Simulation summary

Compound, Space group, Case, Theory, Remark, Result, expt.
monoclinic BaTi2AlO6, "Cm, no. 8", [001] axis strained uniaxially by +1%, PBEsol, -, electronic DOS in a window of about ±0.2 eV centered on the Fermi energy 0.311 states/eV per atom; spin polarization near EF 77.31 %; largest local spin magnetic moment μ_spin 0.525 μB; strain energy 0.905 meV per atom; uniaxial tensile stress (negative in compression) 2.822 GPa, -
C18H10S4, P-1, -, rVV10, doubtful: the cell isn't fully relaxed, calculated band gap 0.79 eV, -
tetragonal BaBiSe2F, "P4/nmm, no. 129", -, AM05, doubtful: it includes the strain energy of another functional's geometry, formation energy from the elements -1.85 eV per atom, -
2H-LiTaS2, -, -, HSE06@PBE, -, calculated band gap 1.09 eV, -
Cr3Ge, Pm-3n, -1.5% biaxial strain in the (111) plane, PBEsol, -, "strain energy 8.675 meV per atom; average in-plane normal stress (+ tensile, − compressive) -7.485 GPa", -
InCuSe, R-3m, -, MACE-MPA-0 (machine-learned potential), -, lowest optical phonon frequency at Γ (imaginary shown as negative) -70.89 cm^-1, -
Y4AlSiNO8, P21/c, -, PBEsol, -, V/N 13.3 Å³/atom, "volume = 13.43 Å³/atom (300 K, diffraction)"
monoclinic Cu4PdSn, "C2, no. 5", -, MACE-MPA-0 (machine-learned potential), -, V/N 14.1 Å³/atom, -
KAsSeTe, R3m, -, HSE06, -, formation energy from the elements -0.48 eV per atom, -
orthorhombic Co2AlSn, "Cmcm, no. 63", -, PET-OMat-S (machine-learned potential), -, energy relative to the P4/mmm ordering with 67% unlike pairs -17.17 meV per atom, -
rhombohedral Ta2Nb2SiC2, "R3m, no. 160", "ordering with R3m symmetry, 43% of pairs unlike", PBEsol, -, V/N 13.8 Å³/atom, -
rhombohedral Ti2Ni3Cu3, "R32, no. 155", -, HSE06, -, electronic DOS in a window of about ±0.2 eV centered on the Fermi energy 0.310 states/eV per atom, -
rhombohedral Ga2Se2S, "R3m, no. 160", -, HSE06, "doubtful: the cells may differ in a second way, such as a distortion that only some of them made, so their differences needn't come from the stated change", calculated direct band gap 1.958 eV; directional harmonic mean hole mass ⟨1/mh*⟩⁻¹ 0.685 m_0, -
monoclinic PtTa2S4Se2, "C2/m, no. 12", P = 6 GPa, r2SCAN+D3(BJ), -, electronic DOS in a window of about ±0.2 eV centered on the Fermi energy 0.144 states/eV per atom, -
Ti2FeIr2CuGa2, P-4m2, P-4m2 order with 67% unlike pairs, optPBE-vdW, -, electronic DOS in a window of about ±0.4 eV centered on the Fermi energy 0.466 states/eV per atom, -
cubic ZrP12, "Fm-3m, no. 225", -, r²SCAN, -, electronic DOS in a window of about ±0.4 eV centered on the Fermi energy 0.799 states/eV per atom, -
triclinic Si3H10Cl2N2O4, "P-1, no. 2", -, HSE06+D3(BJ), doubtful: the cell isn't fully relaxed, formation energy from the elements -0.18 eV per atom, -
AgCdPS4, I-4, on the lattice of NaCdPS4, evGW0@r2SCAN, -, calculated direct band gap 3.546 eV, -
triclinic C11H8BrN3O, "P-1, no. 2", P = 4 GPa, MN15-L, -, calculated direct band gap 2.508 eV, -
rhombohedral SrHfSb2, "R-3m, no. 166", -, r²SCAN, -, electronic DOS in a window of about ±0.2 eV centered on the Fermi energy 0.171 states/eV per atom; average electron speed at the Fermi level 5.713 10⁵ m/s, -
cubic TiFe4Ir, "F-43m, no. 216", -, PBEsol, -, elastic constant C44 134.5 GPa; largest local spin magnetic moment μ_spin 1.691 μB; MAE per atom (> 0 for easy axis) 0.000 meV per atom; magnetocrystalline anisotropy energy density (positive for an easy axis) 0.000 MJ/m³; orbital magnetic moment of the most magnetic element 0.082 μB; VRH Poisson's ratio 0.281, -
trigonal WMo2TiSe8, "P3m1, no. 156", [11-20] axis strained uniaxially by +3.6%, r2SCAN+D3(BJ), -, V/N 21.2 Å³/atom, -
monoclinic TiMoTaC3, "C2/m, no. 12", -, PBEsol, -, electronic DOS in a window of about ±0.4 eV centered on the Fermi energy 0.385 states/eV per atom; ΔE vs. Imm2 order 3.276 meV per atom, -
trigonal Ba3Mn2FeO9, "P3m1, no. 156", -0.75% equibiaxial strain in (0001), BEEF-vdW, -, calculated band gap 0.00 eV, -